Formula; Space group; Case; measured; Functional; Remark; Result
CdHg2S4Zn; R3m; neutral sulfur vacancy (V_S) (next to 3 Cd and 1 Hg), 32 atoms per supercell, pure elements as reference; -; r2SCAN; doubtful; defect formation energy 1.99 eV
AuBiSn; F-43m; neutral bismuth-on-gold antisite (Bi_Au), 24 atoms per supercell, pure elements as reference; -; r2SCAN; doubtful; defect formation energy 1.12 eV
scheelite-type CaMoO4; -; -; -; TASK; -; mean electron mass 3.19 electron masses
Co8FeNi3; P-31m; neutral cobalt-on-nickel antisite (Co_Ni) (site 2 of 2), 36 atoms per supercell, pure elements as reference; -; r2SCAN; -; defect formation energy 0.04 eV
LaRh6Si4; P-6m2; substitutional gallium on the silicon site (Ga_Si) (8-fold site), substituted fraction x = 1/12; -; PBEsol; -; substitution energy 0.83 eV
BaNb2O8Zr; P-3m1; -; -; r2SCAN+D3(BJ)-ATM; -; energy of formation -3.16 eV per atom
YTaN2O; Pmc21; (110) surface, 9.0 Å film; bulk YTaN2O (alloy, Pnma): band gap 2.1 eV (diffuse reflectance); HSE06; -; calculated smallest direct gap 2.839 eV
HfSSe3Sn; Pm; -; -; MS-B86bl; -; density of states within about 0.2 eV of the Fermi level 0.157 states/eV per atom
InPd3Sn2; C2/m; substitutional zinc on the indium site (Zn_In), substituted fraction x = 1/6; -; PBEsol; -; substitution energy 0.51 eV
LuO4V; -; thin (001)-oriented layer, slab thickness of about 8 Å, surface indexed in the ordered cell; -; HLE16; -; ionization potential 8.91 eV
C4Hf2SiZr(11-20) surface; P3m1; 5.2 Å thick film; -; HSE12s; -; calculated smallest direct gap 1.142 eV
MnO14Sn2Sr6Ti; Amm2; -; -; PET-OMat-S (machine-learned potential); -; volume 13.9 Å³ per atom